Crystal, Symmetry, System, Theory, Remark, Result, experimental value
chalcopyrite lithium aluminum ditelluride, -, -, HSEsol, -, cell volume per atom 29.2 A^3/atom, -
AlSrGeH(01-11) surface, P3m1, -, r2SCAN+rVV10, may be polar, surface energy σ 1.21 J m⁻², -
palladium(II) metaarsenate (PdAs2O6), P-31m, -, HSE06, -, largest atomic magnetic moment 1.44 Bohr magnetons; magnetisation μ_0M 0.00 T; energy change from FM to the most stable non-FM ordering -29 meV per magnetic atom, "ordered moment = 1.92 μB (for Pd, at 5 K, by neutron diffraction, on a powder)"
Be2Sn2As3P, C2, (30-1) surface, r2SCAN, -, surface energy σ 0.91 J m⁻², -
TlMgF3, Pm-3m, -, r2SCAN+rVV10, -, magnetic moment 0.00 μB/atom, -
Zn4La, I4/mmm, -, r2SCAN+rVV10, -, ΔE_f -0.36 eV atom⁻¹, "Zn4La (Cmcm): formation enthalpy = -162 kJ/mol (powder, 298 K, solution calorimetry in liquid tin)"
ordered AlSb0.5P0.5, P-4m2, -, r2SCAN, -, theoretical minimum direct energy gap 0.97 eV, -
C6H6O8N4F4, P21/c, -, HSE06, -, theoretical E_gap 5.88 eV, -
CuTi4O2, P-3m1, -, r2SCAN, -, cell volume per atom 12.2 A^3/atom, -
Rh2Mg3La4, P2/m, -, r2SCAN, -, cell volume per atom 27.9 A^3/atom, -
pyrite-type iridium(IV) oxide(100) surface, -, slab: large, RPBE, -, RPBE ΔE_ads(*O) 1.71 eV, -
beta-PbO, Pbcm, -, r2SCAN+rVV10, -, G 15 GPa; E 38 GPa, -
Zn2Ni5Sb(114) surface, I4/mmm, -, RPBE, -, RPBE ΔE_ads(*H) -0.643 eV, -
Tl2BaSb, P4/mmm, -, r2SCAN+rVV10, -, cell volume per atom 32.5 A^3/atom, -
Fe3ScSi2, P6/mmm, -, r2SCAN, -, average vacancy-set energy 2.45 eV, -
Y2In3, P4/mbm, (100) surface, r2SCAN, -, surface energy σ 1.00 J m⁻², -
MoCu2O4, P-1, spin polarisation off, r2SCAN, -, cell volume per atom 13.1 A^3/atom, -
Ta3BiO9(101) surface, Pnma, -, r2SCAN, -, E_vac − E_VBM 5.46 eV, -
Bi5S7, C2/m, -, r2SCAN, -, cell volume per atom 26.4 A^3/atom, -
Mg2HgCdSe4, I-42m, -, "r2SCAN+rVV10, without spin-orbit coupling, averaged at 300 K, over all directions", -, average hole effective mass 0.92 m0, -
SnIrZr, P-62m, -, PBEsol, -, bulk elastic modulus 176 GPa, -
Zn3Hg8CuSe12, P1, -, r2SCAN+rVV10, -, magnetic moment 0.00 μB/atom, -
GaAg2BO4, I-4, -, r2SCAN, -, magnetic moment 0.00 μB/atom, -
MgCu2-type Al2Ca, -, -, r2SCAN, -, ΔE_f -0.36 eV atom⁻¹, formation enthalpy = -100 kJ/mol
Zn4Ag, Immm, -, r2SCAN, -, ΔE_f 0.00 eV atom⁻¹, -
Rh3DySi2, P6/mmm, -, r2SCAN, 4f moments left out, magnetic moment 0.00 μB/atom, -
NaCdGe, P21/c, (10-1) surface, r2SCAN, -, surface energy σ 0.47 J m⁻², -
Au16Y15Sr, Fm-3m, -, r2SCAN, -, magnetic moment 0.00 μB/atom, -
Sc3GaO6, R-3, -, r2SCAN, -, ΔE_f -3.41 eV atom⁻¹, -
Co3Nb2Ge, P63/mmc, -, r2SCAN+rVV10, -, largest atomic magnetic moment 1.87 Bohr magnetons; magnetisation μ_0M 0.91 T; modulus of the electron spin polarization P(E_F) 18 %; energy change from FM to the most stable non-FM ordering 44 meV per magnetic atom, -
CuY3Ge3(20-1) surface, C2/m, -, the study of adsorption in HSE06+D4 (starting from r2SCAN's structures), -, ΔE_ads of O (HSE06-D4) -1.82 eV, -
Cr7Mo(10-11) surface, R-3m, spin polarisation off, r2SCAN, -, surface energy σ 3.58 J m⁻², -